Crystal; Space group; Case; Method; Remark; Result; experimental value
TaSi2C3; P3m1; -; vdW-DF2; doubtful: it includes the strain energy of another functional's geometry; ΔH_f 0.50 eV per atom; -
Sc5AlN6; C2/m; +2% biaxial strain in the (001) plane; PBEsol; doubtful: the gap is so narrow that the bands may be crossed or inverted; calculated minimum direct energy gap 0.136 eV; -
tetragonal TiWO5; I4mm; using the SnWO5 cell parameters; r2SCAN; doubtful; directionally averaged hole effective mass (harmonic mean) 1.551 m_0; -
rutile TiO2; -; uniaxially strained by +2% along [001], zero transverse strain; HSEsol; -; calculated energy band gap 3.22 eV; unstrained TiO2 (rutile, P42/mnm): band gap 3.0 eV
orthorhombic CoCu3; Pmmm; -; SevenNet-l3i5 (machine-learned potential); without LO-TO splitting; ω_max(Γ) 296 cm^-1; -
BaPbZr2O6; Amm2; +2.4% biaxial strain in the (001) plane; PBEsol; -; cell volume per atom 15.0 Å³ per atom; -
hexagonal MoSSe; P63mc; -; PBE+D3(BJ); -; cell volume per atom 18.4 Å³ per atom; -
orthorhombic ZrV4N5; Immm; -; r2SCAN; -; cell volume per atom 9.4 Å³ per atom; -
hexagonal Al3Nb3N8; P-6; at 15 GPa; HSE06@PBE; -; calculated energy band gap 1.88 eV; -
Pd3AlPb2Br2; Imm2; -; LDA; -; mean density of states in a window of roughly ±0.2 eV centred on E_F 0.351 states/eV per atom; -
orthorhombic W3Ge2Si4; Fmm2; +1.6% biaxial (010) strain at constant perpendicular cell length; TPSS; -; calculated energy band gap 0.00 eV; -
L12 ScPd3; Pm-3m; -; PET-OMat-S (machine-learned potential); -; "speed of sound (longitudinal, polycrystalline) 4.725 km/s; transverse wave speed c_T in a polycrystalline solid 2.343 km/s; elastic-constant Debye temperature T_D 310.2 K"; -
Ba4ZrTiSn2O12; I4/mmm; -; PBE; -; calculated minimum direct energy gap 2.236 eV; -
orthorhombic RbVFeF7; Cmcm; -; r2SCAN; -; magnetic moment 0.57 μB/atom; -
tetragonal YNbO4; P4/nbm; -; r2SCAN; -; cell volume per atom 12.2 Å³ per atom; YNbO4 (C2/c): volume 12.22 Å³/atom (diffraction)
rhombohedral KO3Br; R3m; -; PBEsol; -; electron effective mass m* 0.64 m_0; -
pyrargyrite (Ag3SbS3); -; at 2 GPa; PBE; -; lowest optical phonon frequency at Γ (imaginary shown as negative) 18.56 cm^-1; -
hexagonal TaSe2; P63/mmc; -; LDA; -; mean density of states in a window of roughly ±0.2 eV centred on E_F 0.788 states/eV per atom; -
trigonal In3NP2; P3m1; -; PBE; -; ΔH_f 0.02 eV per atom; -
trigonal Ge4SnC3; P3m1; -; PET-OMat-S (machine-learned potential); -; "shear modulus (VRH average) 58.50 GPa; E_Hill 144.6 GPa; elastic stiffness constant C11 166.6 GPa; elastic stiffness constant C12 48.18 GPa; elastic stiffness constant C13 43.59 GPa; elastic stiffness constant C33 223.9 GPa"; -
PbHgSeTe; R3m; -; SevenNet-0 (machine-learned potential); without LO-TO splitting; ω_max(Γ) 132 cm^-1; -
orthorhombic MgHfFe2Pt2; Imm2; biaxially strained by -1% in the (001) plane; MACE-MPA-0 (machine-learned potential); -; "total energy per atom referenced to zero strain 2.528 meV per atom; average in-plane stress (σ_xx + σ_yy)/2 (tensile > 0) -2.637 GPa"; -
trigonal In2Al5BN8; P3m1; at 1.5 GPa; PBE; -; calculated energy band gap 0.93 eV; -
trigonal Co3Ni4Al4; P3m1; -; r2SCAN; -; mean density of states in a window of roughly ±0.4 eV centred on E_F 0.956 states/eV per atom; -